DFT results

According to r2SCAN meta-GGA, Co8FeAg (P2/c) (2/2 SL) has a net magnetization of 1.75 μB per atom.

At the r2SCAN meta-GGA level, ZnInPO (Pmc21) shows a ΔE_f of -0.87 eV per atom.

At the revTPSS level, La2MgPb (Fm-3m) (remark: doubtful: it includes the strain energy of another functional's geometry) shows a ΔE_f of -0.39 eV per atom.

In the lab, Au5Sn (R32) shows a volume of 17.88 Å³/atom (diffraction). According to SevenNet-0 (machine-learned potential), ζ′-Au5Sn (remark: doubtful: it relaxed to a cell whose proportions differ from the given one's by over 8%) has a V/N of 19.2 Å3/atom.

According to r2SCAN meta-GGA, Sb3TeS (P2/m) (1/1 SL) has a ΔE_f of -0.06 eV per atom.

At the r2SCAN meta-GGA level, CdHgTe2 (P4/mmm) (3 + 3 superlattice) shows a calculated energy gap of 0.00 eV.

According to HSE06 hybrid DFT, ordered Pd2AgAl0.5Ga0.5 (Pmmm) (2/2 SL) has a V/N of 15.3 Å3/atom.

In experiments on LaI3 (Cmcm), the density is 5.63 g/cm³. At the GGA-PBEsol level, LaI3 (P63/m) shows a ρ of 5.681 g/cm³, a mean NN distance of 3.273 Å, an a-axis length of 8.698 Å, a c-axis lattice parameter of 4.637 Å and a mean separation ⟨d⟩ between lanthanum and its 9 closest neighbors of 3.331 Å.

At the r2SCAN meta-GGA level, BiSbO4 (I41/a) shows a ΔE_f of -1.44 eV per atom.

According to SCAN, B2 IrAl (Pm-3m) has a N(E) within ~0.4 eV of E_F of 0.293 states/eV per atom.

According to r2SCAN meta-GGA, CoPt3Al2 (Cm) (remark: doubtful: it includes the strain energy of another functional's geometry) has a ΔE_f of -0.63 eV per atom.

At the GGA-PBEsol level, Fe2Co2PtNi (P6/mmm) (2/2 SL) (remark: doubtful) shows a magnetocrystalline anisotropy energy (positive for an easy axis) of -0.387 meV atom⁻¹ and a K_MCA (> 0 for an easy axis) of -5.401 MJ/m³.

According to r2SCAN meta-GGA, Ta6FeRu (Amm2) (1 + 1 superlattice) has a ΔE_f of -0.07 eV per atom.

At the r2SCAN-L level, Ca2Pt2Cd (Immm) shows a N(E) within ~0.4 eV of E_F of 0.400 states/eV per atom.

At the GGA-PBEsol level, TiAu2 (I4/mmm) shows a calculated energy gap of 0.00 eV.

According to GGA-PBEsol, MnWP2 (P63/mmc) has a N(E) within ~0.4 eV of E_F of 0.524 states/eV per atom, a spin polarization near E_F of -7.67 % and a largest local spin magnetic moment μ_spin of 1.609 μB.